{"compound": "RbNiSe2H", "space_group": "Cmce", "method": "HSE06", "calculated minimum direct band gap [eV]": 2.12}
{"compound": "rubidium sodium selenide (Rb5NaSe3)", "space_group": "Amm2", "method": "a fit to the RPA's screening (on r2SCAN's bands)", "range-separation parameter of the model dielectric function [Å⁻¹]": 1.13}
{"compound": "aluminium phosphate", "space_group": "Fddd", "method": "r2SCAN+rVV10", "volume [Å^3/atom]": 21, "expt.": "AlPO4 (P3221): volume 12.88 Å³/atom (298 K, diffraction)"}
{"compound": "yttrium vanadium oxide (Y2V2O7)", "space_group": "Fd-3m", "method": "r2SCAN+rVV10", "volume [Å^3/atom]": 11}
{"compound": "magnesium tungsten oxide (Mg3WO6)", "space_group": "R3", "method": "r2SCAN", "calculated band gap Eg [eV]": 3.8}
{"compound": "W2Br3Cl3", "space_group": "P-62m", "method": "HSE06+D3", "formation energy per atom [eV/atom]": -0.6}
{"compound": "L21 AlCrMn2", "space_group": "Fm-3m", "method": "BEEF-vdW", "total magnetic moment per atom [μ_B/atom]": 0.3}
{"compound": "IrAu3Zn4 intermetallic", "space_group": "Im-3m", "method": "r2SCAN", "total magnetic moment per atom [μ_B/atom]": 0.0}
{"compound": "iron oxyfluoride", "space_group": "P31m", "method": "HSE06", "calculated minimum direct band gap [eV]": 3.92, "volumetric mass density [g/cc]": 4.62, "expt.": "FeOF (rutile, P42/mnm): density 4.58 g/cm³ (X-ray density, X-ray cell)"}
{"compound": "YMgTl intermetallic", "space_group": "P-62m", "method": "PBE", "volumetric mass density [g/cc]": 6.82, "decomposition energy (negative if stable) [meV per atom]": -103, "cohesive energy [eV/atom]": 2.92, "D(EF) [per eV per atom]": 0.14}
{"compound": "thallium chromium fluoride (TlCrF4)", "space_group": "C2/c", "method": "r2SCAN+U", "formation energy per atom [eV/atom]": -2.7}
{"compound": "Hf2Ni2Sn intermetallic", "space_group": "P42/mnm", "method": "PBE", "calculated band gap Eg [eV]": 0.0}
{"compound": "Ga2Zn3Te2O12", "space_group": "C2", "method": "r2SCAN", "volumetric mass density [g/cc]": 5.79, "decomposition energy (negative if stable) [meV per atom]": 46, "cohesive energy [eV/atom]": 4.08}
{"compound": "PbS", "space_group": "Pm-3m", "method": "HSE06", "calculated band gap Eg [eV]": 0.0, "expt.": "PbS (Fm-3m): band gap 0.41 eV (bulk)"}
{"compound": "lithium iron sulfide", "space_group": "P21/m", "method": "r2SCAN", "total magnetic moment per atom [μ_B/atom]": 0.0}
{"compound": "tungsten molybdenum telluride (WMoTe4)", "space_group": "P-6m2", "method": "r2SCAN+rVV10", "formation energy per atom [eV/atom]": -0.2}